Simulation summary

* Rh2O3(II)-type gallium oxide(100) slab, 7.4 Å thick layer: HSE electron affinity 3.29 eV [experimental value: Ga2O3 (C2/m): electron affinity 4 eV (single crystal, (100) face, photoemission spectroscopy)]
* Cd2ZnSe3(110) slab (#36), 8.2 Å thick layer: PBEsol+D3 electron affinity 4.19 eV
* Ca4GeS5(100) slab (#79), 8.9 Å thick layer: HSE electron affinity 1.49 eV
* barium metatantalate(11-20) slab (#162), 10.7 Å thick layer: HSE electron affinity 2.54 eV
* ordered GaAs0.4Sb0.6(100) slab (#119), 6.3 Å thick layer: r²SCAN electron affinity 4.63 eV
* potassium azide(10-10) slab (#166), 10.7 Å thick layer: GGA-PBEsol electron affinity 1.84 eV
* silicon diselenide (#115), atomically thin sheet, 3L: r²SCAN+D3(BJ) electron affinity 3.68 eV
* ordered Mg0.25Cd0.25Zn0.5Te(11-20) slab (#160), 8.8 Å thick layer: GGA-PBEsol electron affinity 3.55 eV